Simulation summary

| formula | symmetry | system | experimental value | functional | remark | result |
|---|---|---|---|---|---|---|
| PbRu3O8 | Cmmm | -1.5% biaxial strain in the (001) plane | - | GFN1-xTB (tight binding) | - | volume 11 Å³/atom |
| Co-Al-Ni compound CoAlNi₂ | R3m | - | - | PET-OMat-S (machine-learned potential) | - | shear modulus (Hill average) 76.26 GPa; Young's modulus (Hill average) 197.9 GPa; elastic constant C11 274.3 GPa; elastic constant C12 114.2 GPa; elastic constant C13 86.71 GPa; elastic constant C33 344.0 GPa |
| rock-salt BaTe | Fm-3m | +2.4% uniaxial strain along [001], other dimensions held | - | GGA-PBE | - | theoretical smallest direct gap 1.988 eV |
| zinc tin trioxide | R32 | - | - | GGA-PBEsol | doubtful | mean electronic relative permittivity 4.868; long-wavelength refractive index (mean over directions) 2.206 |
| NaBr2F | P4/mmm | at 0.5 GPa | - | PET-MAD-S 1.6+D3(BJ) (machine-learned potential) | - | volume 23 Å³/atom |
| scandium orthoaluminate | R3c | - | - | MS2 | - | mean electron mass 3.51 m_e |
| cadmium tin oxide (CdSnO₂) | P4mm | at 1 GPa | - | SevenNet-0+D3(BJ) (machine-learned potential) | - | volume 15 Å³/atom |
| Y₂GeSnO₇ | Cm | -0.75% biaxial strain in the (010) plane | - | GGA-PBE | - | longest distance from Ge to its first shell of neighbours 1.820 Å; strain normal to the (010) plane 0.882 % |
| ordered Hf₀.₅Zr₀.₅O₂ | Cmmm | -3% biaxial strain in the (001) plane | - | PBE0@PBE | - | theoretical smallest direct gap 6.555 eV |
| ordered YGa₁.₅Al₀.₅N₃ | Cm | - | - | AM05 | - | volume 13 Å³/atom |
| cubic strontium titanium trioxide | - | +1% biaxial strain in the (111) plane | unstrained SrTiO3 (cubic perovskite, Pm-3m): highest zone-centre phonon = 544 cm⁻¹ (single crystal, 300 K, infrared ellipsometry) | GGA-PBE | without LO-TO splitting | top optical phonon 501 cm-1 |
| barium lead ruthenium oxide (BaPbRu₂O₆) | P4₂/mcm | - | - | HSE06 hybrid DFT | - | theoretical band gap 0.0 eV |
| barium hafnium oxide (BaHf₃O₆) | P4/mmm | on the lattice of BaTi3O6 | - | RPBE | - | density of states within about 0.2 eV of the Fermi level 0.452 states/eV per atom |
| Zr3Ge3N8 | R3 | - | - | PET-OMAD-S (machine-learned potential) | - | elastic constant C11 224.0 GPa; elastic constant C12 68.57 GPa; elastic constant C13 51.88 GPa; elastic constant C33 11.54 GPa; elastic constant C44 47.66 GPa |
| yttrium orthotantalate | P-4m2 | - | - | GGA-PBE | doubtful | mean electron mass 0.69 m_e |
| Pt-Pd-Zn compound PtPdZn₂ | Pmmm | +2% biaxial strain in the (001) plane | - | GGA-PBEsol | - | longest distance from Pt to its first shell of neighbours 2.902 Å; strain normal to the (001) plane -1.561 % |